First-principles data

Task: estimate the HSE06@PBE result for Te substituting for S in HfSSe (P21/m) (1 in 8).
Answer: calculated widest DOS gap near the Fermi level E_F 1.361 eV and calculated electronic gap between occupied and empty levels 1.361 eV

Task: estimate the DFT-PBE result for a Zr substitutional on Sc (site 1 of 2) in ordered Sc₀.₆In₀.₄N (C2/m) (site fraction 1/9).
Answer: calculated widest DOS gap near the Fermi level E_F 1.376 eV and calculated electronic gap between occupied and empty levels 0.000 eV

Q: What does TPSS give for ordered AlP₀.₂₅As₀.₅Sb₀.₂₅ (P3m1)?
A: The calculated widest DOS gap near the Fermi level E_F is 0.723 eV and the calculated electronic gap between occupied and empty levels is 0.723 eV.

As measured, undoped Na2PdC2 (P-3m1) has a smallest direct gap of 2.09 eV (powder, diffuse reflectance).
Q: What does DFT-PBE give for a B substitutional on C in Na₂PdC₂ (P3̄m1) ((0001) biaxial strain ε_∥ = -2% (ordered-cell indexing), 1 of 12 sublattice sites)?
A: The calculated widest DOS gap near the Fermi level E_F is 0.363 eV and the calculated electronic gap between occupied and empty levels is 0.000 eV.

Task: estimate the HSE03 result for ordered Ge₀.₀₆₂₅Si₀.₉₃₇₅ (Cm).
Answer: calculated widest DOS gap near the Fermi level E_F 0.640 eV and calculated electronic gap between occupied and empty levels 0.640 eV

Q: What does PBE0 give for a S substitutional on P (8-fold site) in Sr₃P₄ (Cc) (site fraction 1/16) (remark: doubtful: a missing or small moment may come from starting with too little spin, or none)?
A: The calculated widest DOS gap near the Fermi level E_F is 0.638 eV, the calculated electronic gap between occupied and empty levels is 0.000 eV, the net spin magnetisation per cell is 0.000 Bohr magnetons and the largest atomic spin magnetic moment is 0.000 Bohr magnetons.

As measured, GaAlO3 (alloy, R-3c) has a band gap of 6.45 eV (film, XPS energy-loss onset).
Q: What does DFT-PBE give for Si substituting for Al in GaAlO3 (R-3) (1 in 8)?
A: The calculated widest DOS gap near the Fermi level E_F is 3.390 eV and the calculated electronic gap between occupied and empty levels is 0.000 eV.

Task: estimate the DFT-PBEsol result for ordered Sn₀.₅Si₀.₅O₂ (P2₁).
Answer: calculated widest DOS gap near the Fermi level E_F 2.523 eV and calculated electronic gap between occupied and empty levels 2.523 eV